Calculated properties

Crystal, Symmetry, System, Method, Calculated band gap [eV], expt.
potassium hexafluoroarsenate (KAsF₆), R-3, "(11-20) facet, 3.7 Å film", DFT (r2SCAN), 6.8, -
HfZr2Se6, R-3, -, PBE0@PBE, 1.6, -
ordered GaP₀.₈As₀.₂, Cm, -, HSE06@PBE, 2.1, "GaP0.8As0.2 (alloy, F-43m): band gap = 2.2 eV (300 K)"
L12 Pb₃La, Pm-3m, -, rSCAN, 0.0, "band gap = 0 eV (a metal, no gap)"
GaInAg₂Se₄, I-4, -, HSE06@PBE, 1.1, "AgGa0.5In0.5Se2 (alloy, I-42d): band gap = 1.4 eV (optical transmission edge)"
zinc-blende Si₀.₅Ge₀.₅ (110), F-43m, "9.8 Å film, hydrogen-capped", rSCAN, 1.3, "Si0.5Ge0.5 (alloy, amorphous): optical gap = 1.45 eV (film, hydrogenated a-Si,Ge:H, about 50 at.% Ge, glow discharge, Tauc plot)"
ScYN₂ (110), P4/mmm, 11.7 Å film, hybrid DFT (HSE06), 1.0, -
Cu₆Ni (100), C2/m, 4.2 Å film, MS2, 0.0, -
InAlGa₂O₆, R3, -, PBE0@PBE, 4.7, -
ordered Cd₀.₂₅Zn₀.₇₅O (11-20), P3m1, 6.6 Å film, HSE06@PBE, 2.7, "Cd0.25Zn0.75O (alloy, P63mc): band gap = 2.46 eV (film, near-band-edge luminescence)"
bismuth tellurochloride (BiTeCl), P6₃mc, "sheet, 3 layers", r2SCAN+D3(BJ), 0.5, "BiTeCl (P63mc): band gap = 0.77 eV (an absorption edge that doping may raise slightly, at 5 K, by infrared transmission, on thin flakes)"
Zn₂Hg₃SeTe₄, R3m, -, DFT (PBEsol), 0.0, -
WZ aluminum arsenide (11-20), -, 4.0 Å film, PBE0@PBE, 3.4, "bulk AlAs (zinc blende, F-43m): band gap = 2.15 eV (300 K, indirect)"
AlIn3BP5, Cm, -, rSCAN, 0.7, -
Zn₂PI, R3m, "sheet, 3 layers", GLLB-SC, 1.9, -
Zn₄CdMgO₆, P3, -, GW (G0W0 from PBE), 1.9, -
HfGeSi₄N₈, Pm, -, HSE06@PBE, 4.1, -
Cu6Br5Cl, P31m, -, DFT (PBE), 0.5, -
ilmenite-type MgGeO3, R-3, -, HSEsol, 5.4, "MgGeO3 (Pbca): optical gap = 5.68 eV (polycrystal, 295 K, diffuse reflectance)"
BiSbTe₃, C2/m, "sheet, 1 layer", PBE0@PBE, 1.8, -
Mg3SSeTe, Imm2, "(100) surface, 10.7 Å film", hybrid DFT (HSE06), 3.0, -
Al₂Ga₃AsSb₄, Cm, -, HSE06@PBE, 1.3, -
α-quartz SiO2, P3221, "(0001) surface, 12.7 Å film", HSE06@PBE, 5.7, "bulk SiO2 (quartz, P3121): band gap = 9.0 eV (approximate)"
α-quartz-type beryllium fluoride (0001), -, 7.0 Å film, HSE06@PBE, 9.5, -
silicon diselenide (SiSe₂), I-42d, -, hybrid DFT (HSE06), 3.4, SiSe2 (phase not stated): band gap = 2.4 eV
demicheleite-(Cl) (bismuth sulfochloride), Pnma, -, LAK, 2.4, band gap = 1.89 eV (experimental value quoted from Springer Materials)
AgYMg (10-10), P-62m, 19.6 Å film, DFT (r2SCAN), 0.0, -
monoclinic gallium oxide (100), -, 17.9 Å film, HSE06@PBE, 4.0, "bulk Ga2O3 (β, C2/m): optical gap = 4.7 eV (single crystal, (100) face, UV transmission)"
cadmium telluride (CdTe), -, "(110) facet, 20.6 Å film", DFT (PBE), 1.1, "bulk CdTe (sphalerite, F-43m): band gap = 1.5 eV (at Γ)"
CsRbCl2, P4/mmm, -, GW (G0W0 from PBE), 7.5, -
Ni₂Ti₂GeSi (100), Pmn2₁, 7.3 Å film, DFT (PBEsol), 0.0, -
GaNaF₄, Cmcm, -, DFT (PBEsol), 4.9, -